Simulation summary

Cs<sub>2</sub>Se<sub>3</sub>Sn (#63) / DFT-HSE06 / theoretical smallest valence-to-conduction band separation at the same k-point 1.35 eV
AuN₃Tm₅ (P4/mmm, No. 123) / DFT-r2SCAN / volume per atom 17.0 Å3/atom
CaNb<sub>2</sub>O<sub>4</sub> (#58) / DFT-r2SCAN / E<sub>f</sub> -2.87 eV/atom
ilmenite-type magnesium metagermanate (#148) / r²SCAN0 / volume per atom 9.5 Å3/atom [experimental value: volume = 9.67 Å³/atom (diffraction)]
Ba<sub>2</sub>FeO<sub>6</sub>Pb (#107) / DFT-r2SCAN / maximum magnetic moment on an individual atom 3.04 μ_B / J<sub>s</sub> 0.00 T / magnetic energy difference ΔE = E<sub>other</sub> − E<sub>FM</sub> (lowest-energy other order) -24.4 meV per magnetic atom
Nb2MoB2 (Cmmm) / DFT-PBE / volume per atom 12.4 Å3/atom
cubic perovskite rubidium lead trichloride (#221) / DFT-r2SCAN / shear modulus 10 GPa / Young's modulus 25 GPa
Al<sub>5</sub>Co<sub>2</sub>Ta (#139) / DFT-r2SCAN / volume per atom 13.5 Å3/atom
AgF<sub>4</sub> (#14) / DFT-PBE / maximum magnetic moment on an individual atom 0.07 μ_B / J<sub>s</sub> 0.03 T / absolute spin polarisation at the Fermi level 66 % / magnetic energy difference ΔE = E<sub>other</sub> − E<sub>FM</sub> (lowest-energy other order) 3 meV per magnetic atom
F<sub>6</sub>FeLiPd (#113) / a study of an altermagnet's splitting in HSE06 (with r²SCAN+U's k-mesh correction) (remark: from a coarse k-mesh) / average altermagnetic splitting ⟨ΔE⟩ from HSE06 0.087 eV
zinc-blende CuCl (F-43m) / AFQMC on cohesion (against r²SCAN) / auxiliary-field quantum Monte Carlo correction to the cohesive energy 0.01 eV/atom
CsZn2F5 (Fdd2) / DFT-PBE / mass density 4.03 g/cm^3 / decomposition energy ΔE<sub>d</sub> (compound minus competing phases) 25 meV per atom / atomization energy per atom 3.50 eV/atom
Ga<sub>2</sub>Hf<sub>2</sub>Sn (#43) / DFT-r2SCAN / net spin moment 0.00 μ_B/atom
GdPa4N5 (P4/nmm) / DFT-r2SCAN / shear modulus 101 GPa / Young's modulus 262 GPa
Br<sub>2</sub>FSb (#4) / r²SCAN+D4 / E<sub>f</sub> -1.25 eV/atom
CoBr3 (Cmc21) / DFT-r2SCAN / volume per atom 32.5 Å3/atom
Mg2MnO3 (C2/m) / r²SCAN+U / net spin moment 0.00 μ_B/atom
ABW-type CsFeO<sub>4</sub>Si / r²SCAN+U / maximum magnetic moment on an individual atom 3.80 μ_B / J<sub>s</sub> 0.00 T / magnetic energy difference ΔE = E<sub>other</sub> − E<sub>FM</sub> (lowest-energy other order) -14 meV per magnetic atom
AsBeNa (#194) / the RPA on the volume (on PBEsol's orbitals) / V<sub>0</sub> (RPA) 18.75 Å3/atom [experimental value: volume = 18.85 Å³/atom (diffraction)]
Re<sub>3</sub>Ta (#221), no spin / DFT-r2SCAN / B<sub>0</sub> 330 GPa
Fe<sub>3</sub>K<sub>2</sub>O<sub>10</sub>U<sub>2</sub> (#1) / r²SCAN+U / mass density 5.90 g/cm^3 / decomposition energy ΔE<sub>d</sub> (compound minus competing phases) 106 meV per atom
CuLiMnSe<sub>2</sub> (#10) / DFT-r2SCAN / maximum magnetic moment on an individual atom 4.09 μ_B / J<sub>s</sub> 0.00 T / magnetic energy difference ΔE = E<sub>other</sub> − E<sub>FM</sub> (lowest-energy other order) -183 meV per magnetic atom
NaPrPt<sub>2</sub> (#225) / DFT-r2SCAN / mass density 10.92 g/cm^3 / density of states at the Fermi level 0.159 per eV per atom
TiMnP (Pnma) / DFT-PBE / maximum magnetic moment on an individual atom 1.71 μ_B / J<sub>s</sub> 0.54 T / absolute spin polarisation at the Fermi level 7 % / magnetic energy difference ΔE = E<sub>other</sub> − E<sub>FM</sub> (lowest-energy other order) 20 meV per magnetic atom